{"compound": "Ti2CoPtSi2", "space_group": "R3m", "method": "HISS", "density of states within about 0.2 eV of the Fermi level [states/eV per atom]": 0.423}
{"compound": "ReTi2S2Se4", "space_group": "P3m1", "method": "r2SCAN+D3(BJ)", "density of states within about 0.2 eV of the Fermi level [states/eV per atom]": 0.393}
{"compound": "In3AlNP3", "space_group": "P3m1", "method": "MACE-MPA-0 (machine-learned potential)", "formation energy [eV per atom]": -0.2}
{"compound": "Ru2Ni3Al3Si2", "space_group": "Amm2", "system": "+1% (001) biaxial strain", "method": "MVS", "density of states within about 0.2 eV of the Fermi level [states/eV per atom]": 0.305}
{"compound": "Pb2BiTaO6", "space_group": "C2/m", "system": "-1% (100) biaxial strain", "method": "HSE06@PBE", "theoretical smallest direct gap [eV]": 3.228}
{"compound": "MoN", "space_group": "Pm-3m", "method": "MS2", "volume [Å³ per atom]": 11, "experiment": "MoN (P63mc): volume 10.01 Å³/atom (diffraction)"}
{"compound": "Pd4AuCuSn4", "space_group": "Pm", "system": "uniaxial [010] strain of +1.2%", "method": "HSE", "density of states within about 0.2 eV of the Fermi level [states/eV per atom]": 0.260, "energy relative to the unstrained cell [meV/atom]": 0.883, "uniaxial stress, positive in tension [GPa]": 1.279}
{"compound": "Ti2SnS4Te2", "space_group": "Cm", "method": "MS-PBEl", "remark": "doubtful: it includes the strain energy of another functional's geometry", "formation energy [eV per atom]": -0.8}
{"compound": "CaPb2S3", "space_group": "I4/mmm", "method": "HSE", "theoretical smallest direct gap [eV]": 1.628}
{"compound": "Ba2Cu4Sn3Bi", "space_group": "P-4m2", "method": "OFR2", "remark": "doubtful", "density of states within about 0.2 eV of the Fermi level [states/eV per atom]": 0.542}
{"compound": "stannite Cu2HgSnSe4", "space_group": "I-42m", "system": "-1% (001) biaxial strain", "method": "r²SCAN", "volume [Å³ per atom]": 25, "experiment": "unstrained Cu2HgSnSe4 (I-42m): volume 24.25 Å³/atom (diffraction)"}
{"compound": "Se2S", "space_group": "P21", "method": "r2SCAN+D3(BJ)", "hole mass (harmonic mean over directions) [m_e]": 0.974}